Computed values

CoAuCuIn [F4̄3m], -3.6% (110) biaxial strain / LDA / near-Fermi-level density of states (DOS, window half-width ≈ 0.2 eV): 0.650 states/eV per atom / average band velocity magnitude at EF: 4.664 10⁵ m/s / spin polarization near the Fermi level: -13.58 % / maximum spin magnetic moment on a single atom: 0.299 μ_B / strain energy per atom: 38.93 meV atom⁻¹
MoCo₂Si [Fm3̄m], in the unit cell of CrCo₂Si / AM05 / near-Fermi-level density of states (DOS, window half-width ≈ 0.2 eV): 1.515 states/eV per atom / average band velocity magnitude at EF: 1.936 10⁵ m/s / spin polarization near the Fermi level: -40.20 % / maximum spin magnetic moment on a single atom: 0.496 μ_B
Hf₂TiCN₂ [Imm2], in the unit cell of Hf₂ZrCN₂ / PW91 / near-Fermi-level density of states (DOS, window half-width ≈ 0.2 eV): 0.351 states/eV per atom
W₂SiN [P4/mmm], in the unit cell of Nb₂SiN / TPSS / near-Fermi-level density of states (DOS, window half-width ≈ 0.2 eV): 0.903 states/eV per atom / average band velocity magnitude at EF: 3.761 10⁵ m/s
BaVBi2 [I4/mmm] / PBE / near-Fermi-level density of states (DOS, window half-width ≈ 0.2 eV): 0.830 states/eV per atom / maximum spin magnetic moment on a single atom: 2.057 μ_B
MoFe₂B₄ [Immm], -1.5% [001] uniaxial strain / LAK (remark: doubtful: the cells may be in different spin or electronic states, so their differences needn't come from the stated change) / near-Fermi-level density of states (DOS, window half-width ≈ 0.2 eV): 0.413 states/eV per atom / spin polarization near the Fermi level: -16.69 % / maximum spin magnetic moment on a single atom: 1.603 μ_B
GeScSbTe₄ [R3m] / r2SCAN (remark: doubtful) / near-Fermi-level density of states (DOS, window half-width ≈ 0.2 eV): 0.045 states/eV per atom
PdFe [Pm3̄m], in the unit cell of CoFe / MS2 / near-Fermi-level density of states (DOS, window half-width ≈ 0.2 eV): 0.855 states/eV per atom / average band velocity magnitude at EF: 4.133 10⁵ m/s / spin polarization near the Fermi level: -78.42 % / maximum spin magnetic moment on a single atom: 2.841 μ_B [experiment: unstrained PdFe (P4/mmm): ordered moment = 2.9 μB (for Fe, neutron diffraction)]
Hf₄CrN₅ [I4/m], (001) in-plane biaxial strain of -3%, no out-of-plane cell relaxation / MS2 (remark: doubtful: the cells may be in different spin or electronic states, so their differences needn't come from the stated change) / near-Fermi-level density of states (DOS, window half-width ≈ 0.2 eV): 0.345 states/eV per atom / spin polarization near the Fermi level: 8.61 % / maximum spin magnetic moment on a single atom: 2.258 μ_B
hexagonal Fe₃Sn, treated as non-magnetic / revPBE / near-Fermi-level density of states (DOS, window half-width ≈ 0.2 eV): 3.096 states/eV per atom
FeCo₂Si [Fm3̄m] / PBEsol (remark: doubtful) / near-Fermi-level density of states (DOS, window half-width ≈ 0.2 eV): 0.873 states/eV per atom / spin polarization near the Fermi level: -57.24 %
PtRhAl₄ [P4/mmm], +4.5% [100] uniaxial strain / PBEsol / near-Fermi-level density of states (DOS, window half-width ≈ 0.2 eV): 0.414 states/eV per atom / uniaxial stress (tension positive): 9.200 GPa
TaReS₃Se [P3m1] / vdW-DF-C09 / near-Fermi-level density of states (DOS, window half-width ≈ 0.2 eV): 0.734 states/eV per atom / spin polarization near the Fermi level: 4.50 % / maximum spin magnetic moment on a single atom: 0.095 μ_B
VSnS₄ [P3̄m1], +2% [11̄00] uniaxial strain / LDA / near-Fermi-level density of states (DOS, window half-width ≈ 0.2 eV): 0.357 states/eV per atom / spin polarization near the Fermi level: 81.26 % / maximum spin magnetic moment on a single atom: 1.022 μ_B / strain energy per atom: 3.212 meV atom⁻¹ / uniaxial stress (tension positive): 2.437 GPa
TaSn [P-3m1] / r2SCAN+rVV10 (remark: doubtful) / near-Fermi-level density of states (DOS, window half-width ≈ 0.2 eV): 0.486 states/eV per atom
Sn₃Ge₂C [P3m1], -2.4% (0001) biaxial strain / rev-vdW-DF2 / near-Fermi-level density of states (DOS, window half-width ≈ 0.2 eV): 0.293 states/eV per atom / strain energy per atom: 12.40 meV atom⁻¹ / half-trace of the in-plane stress tensor (compression negative): -3.481 GPa
TaNbP₂ [Pmma] / r2SCAN+SOC / near-Fermi-level density of states (DOS, window half-width ≈ 0.2 eV): 0.560 states/eV per atom
CdSiAsCl [P3m1] / rev-vdW-DF2 (remark: doubtful) / near-Fermi-level density of states (DOS, window half-width ≈ 0.2 eV): 0.240 states/eV per atom
MgSn₂CdS₄ [Cmmm], under 8 GPa pressure / LAK / near-Fermi-level density of states (DOS, window half-width ≈ 0.2 eV): 0.126 states/eV per atom
α-iron / LDA (VWN) / near-Fermi-level density of states (DOS, window half-width ≈ 0.2 eV): 1.003 states/eV per atom / average band velocity magnitude at EF: 3.968 10⁵ m/s / spin polarization near the Fermi level: 44.33 % / maximum spin magnetic moment on a single atom: 2.158 μ_B [experiment: ordered moment = 2.2 μB (for Fe, neutron scattering)]
FeRh₂Pd [P4mm], in the unit cell of FeCo₂Pd / WC / near-Fermi-level density of states (DOS, window half-width ≈ 0.2 eV): 1.262 states/eV per atom / average band velocity magnitude at EF: 3.155 10⁵ m/s / spin polarization near the Fermi level: -3.44 % / maximum spin magnetic moment on a single atom: 2.393 μ_B
MgCu₃O₄ [P4̄3m], under 16 GPa pressure / PBE / near-Fermi-level density of states (DOS, window half-width ≈ 0.2 eV): 0.856 states/eV per atom / spin polarization near the Fermi level: -25.92 % / maximum spin magnetic moment on a single atom: 0.474 μ_B
WAl₃ [I4/mmm] / PBE / near-Fermi-level density of states (DOS, window half-width ≈ 0.2 eV): 0.677 states/eV per atom / average band velocity magnitude at EF: 3.845 10⁵ m/s
CuCd₄As₃ [P6̄m2], under 6 GPa pressure / rev-vdW-DF2 / near-Fermi-level density of states (DOS, window half-width ≈ 0.2 eV): 0.349 states/eV per atom
ε-dititanium nitride [P4₂/mnm] / LDA / near-Fermi-level density of states (DOS, window half-width ≈ 0.2 eV): 0.474 states/eV per atom
TaNb₃C₂N₂ [Pmm2], -2.25% (100) biaxial strain / PW91 (remark: doubtful: the k-mesh, or the interpolation on it, may be too coarse) / near-Fermi-level density of states (DOS, window half-width ≈ 0.2 eV): 0.440 states/eV per atom
CuMg₄As₃ [P6̄m2] / PBE+D3(BJ) / near-Fermi-level density of states (DOS, window half-width ≈ 0.2 eV): 0.178 states/eV per atom
Sr₂TiNbO₆ [P4/mmm], +1.5% [100] uniaxial strain / PBEsol / near-Fermi-level density of states (DOS, window half-width ≈ 0.2 eV): 0.196 states/eV per atom / strain energy per atom: 2.613 meV atom⁻¹ / uniaxial stress (tension positive): 4.628 GPa
Pb3Ge5 [P3m1] / PBEsol / near-Fermi-level density of states (DOS, window half-width ≈ 0.2 eV): 0.352 states/eV per atom
Au2AgSn [P-6m2], +1.6% biaxial strain in the (0001) plane / PBEsol / near-Fermi-level density of states (DOS, window half-width ≈ 0.2 eV): 0.495 states/eV per atom / average band velocity magnitude at EF: 7.725 10⁵ m/s / strain energy per atom: 2.557 meV atom⁻¹ / half-trace of the in-plane stress tensor (compression negative): 1.148 GPa
VCo₂Ge [Fm3̄m] / r2SCAN / near-Fermi-level density of states (DOS, window half-width ≈ 0.2 eV): 0.689 states/eV per atom / average band velocity magnitude at EF: 2.185 10⁵ m/s / spin polarization near the Fermi level: 99.98 % / maximum spin magnetic moment on a single atom: 1.166 μ_B
WCr₃N₄ [P6̄m2] / PBEsol (remark: doubtful) / near-Fermi-level density of states (DOS, window half-width ≈ 0.2 eV): 0.665 states/eV per atom